Computed values

DFT (r2SCAN) predicts that CaBeO2 in P212121 has a calculated Eg of 5.87 eV.
As measured, Sr2YTaO6 (P21/c) has an optical gap of 4.7 eV (at room temperature, from the onset of optical absorption). hybrid DFT (HSE06) predicts that Sr2YTaO6 in I4/m has a calculated Eg of 5.47 eV.
Measurements on Sr2MgWO6 (phase not stated) find an optical gap of 3.6 eV (absorption onset, approximate). DFT (r2SCAN) gives the strontium magnesium tungsten oxide Sr2MgWO6 in C2/m, no. 12 a calculated Eg of 3.45 eV.
hybrid DFT (HSE06) gives Cu2ZnSiSeS3 in Cm a calculated Eg of 2.26 eV.
Experiment gives ZnTe (P63mc) a band gap of 2.3 eV (nanostructure, micro-photoluminescence of single nanowires at room temperature). DD-RSH-CAM with spin-orbit coupling predicts that wurtzite ZnTe in P63mc, no. 186 has a calculated Eg of 2.53 eV.
In experiments on NaSn0.5Mn0.5S2 (alloy, trigonal, R-3m), the band gap is 0.7 eV. r2SCAN+rVV10 gives Na2MnSnS4 in C2 a calculated Eg of 1.59 eV.
DFT (r2SCAN) predicts that the tin telluride Sn2Te5 in R-3m, no. 166 has a calculated Eg of 0.00 eV.
hybrid DFT (HSE06) gives Sr2SbH in P4/nmm, no. 129 a calculated Eg of 1.45 eV.